## orthorhombic KAuO2 (Cmcm), -1.5% biaxial strain in the (001) plane
GGA-PBEsol results
remark: without LO-TO splitting
ω_max(Γ): 610 cm^-1

## tetragonal CoAgSn4 (P4/mmm)
LAK results
ΔE_f: 0.27 eV atom⁻¹

## stannite Ag2ZnSnS4, -1% biaxial strain in the (110) plane
DFT-LDA results
remark: doubtful: the gap is so narrow that the bands may be crossed or inverted
theoretical band gap E_g: 0.05 eV

## monoclinic CsRbBi2S4 (C2), +3.6% shear strain between [100] and [010]
MS1 results
theoretical band gap E_g: 2.12 eV

## tetragonal OsGaTl (I4mm)
GGA-PBEsol results
remark: without LO-TO splitting
ω_max(Γ): 210 cm^-1

## tetragonal IrAsO4 (I41md)
r²SCAN+rVV10 results
average DOS within approximately ±0.4 eV of the Fermi level: 0.291 states/eV per atom
spin polarization ratio near the Fermi energy: -6.38 %
largest local spin magnetic moment μ_spin: 0.045 Bohr magnetons

## monoclinic BeZnHg4Se4Te2 (Cm), at 4 GPa
r2SCAN meta-GGA results
remark: without LO-TO splitting
ω_max(Γ): 469 cm^-1

## Li4Se3S (P3m1), +1.8% shear strain between [0001] and [11-20]
DD-r²SCANH results
theoretical band gap E_g: 1.67 eV

## monoclinic SnAu2Sb (Pm)
GGA-PBEsol results
remark: without LO-TO splitting
ω_max(Γ): 138 cm^-1

## rhombohedral GaAl6As5Bi2 (R3m)
PET-MAD-S 1.6 (machine-learned potential) results
average volume per atom: 25.4 Å3/atom

## tetragonal ordered Hf0.5Ti0.5O2 (P-421m)
mBEEF results
remark: doubtful: it includes the strain energy of another functional's geometry
ΔE_f: -3.55 eV atom⁻¹
experiment: HfTiO4 (orthorhombic alpha-PbO2 type, disordered, Pbcn): formation enthalpy -2034 kJ/mol, or -3.513 eV/atom (powder, 298 K, oxide-melt solution calorimetry with tabulated oxide enthalpies)

## orthorhombic Al2MoNi (Cmmm)
r2SCAN meta-GGA results
average DOS within approximately ±0.4 eV of the Fermi level: 0.536 states/eV per atom
highest Γ-point phonon frequency of the simulation cell: 351.1 cm^-1

## tetragonal NaHS (I4mm)
r2SCAN meta-GGA results
theoretical lowest direct bandgap: 3.289 eV

## L12 Pt3Cd
WC results
average DOS within approximately ±0.2 eV of the Fermi level: 0.924 states/eV per atom
mean Fermi velocity ⟨v_F⟩: 4.298 10⁵ m/s

## α-oxygen (O), at 1.5 GPa
rVV10 results
remark: doubtful
average volume per atom: 14.4 Å3/atom

## rhombohedral LuZnPO (R-3m)
GGA-PBEsol results
remark: doubtful
total (electronic + ionic) dielectric constant: 18.8

## BaSr3Te2Br4 (Pm)
GLLB-SC results
remark: doubtful
electron effective mass m*: 0.63 m_0

## tetragonal Be2SnPbP4 (I-4)
SCAN0 results
theoretical lowest direct bandgap: 1.870 eV

## rhombohedral Cd7Se3Te4 (R3m)
HSE06 hybrid DFT results
theoretical lowest direct bandgap: 0.998 eV
orientationally averaged effective hole mass (harmonic average): 0.291 m_0

## tetragonal ordered Sn0.5Ge0.25Si0.25 (P-4m2), at 2 GPa
HSE06 hybrid DFT results
theoretical lowest direct bandgap: 0.831 eV

## tetragonal BaHgAsH (P4/nmm), -1.5% biaxial strain in the (001) plane
r2SCAN meta-GGA results
average volume per atom: 23.0 Å3/atom

## orthorhombic Pt5Cu (Amm2)
HSE06 hybrid DFT results
theoretical band gap E_g: 0.00 eV

## tetragonal ZrAl2Si (I4/mmm)
HSE06 hybrid DFT results
remark: without LO-TO splitting
ω_max(Γ): 337 cm^-1

## orthorhombic La2PtAu (Amm2)
PET-MAD-S 1.6 (machine-learned potential) results
remark: without LO-TO splitting
ω_max(Γ): 125 cm^-1

## MgSnBr6 (R-3)
GGA-PBEsol results
ΔE_f: -1.04 eV atom⁻¹

## monoclinic NaTl4Br3I2 (C2/m)
r2SCAN meta-GGA results
ΔE_f: -1.12 eV atom⁻¹

## tetragonal PtPdCuSn (I-4m2)
MACE-MPA-0 (machine-learned potential) results
stiffness matrix element C44: 54.13 GPa
ν_H: 0.376
longitudinal sound velocity v_l (polycrystalline): 3.921 km/s
polycrystalline transverse sound velocity: 1.747 km/s
Debye temperature from elastic wave velocities: 234.1 K

## cubic AuBC4N4 (P-43m)
r2SCAN meta-GGA results
theoretical band gap E_g: 4.11 eV

## rhombohedral NaZnSeH (R-3m), +0.75% biaxial strain in the (11-20) plane
HSE06 hybrid DFT results
theoretical lowest direct bandgap: 3.286 eV

## orthorhombic HfGeO4 (Pmn21)
GGA-PBEsol results
total (electronic + ionic) dielectric constant: 20.2

## tetragonal BaCaAlAu2 (I-4m2)
PET-OMAD-S (machine-learned potential) results
bulk modulus: 52 GPa

## orthorhombic In2Ga3P3Te2Se (Pmm2)
SCAN results
orientationally averaged effective hole mass (harmonic average): 0.491 m_0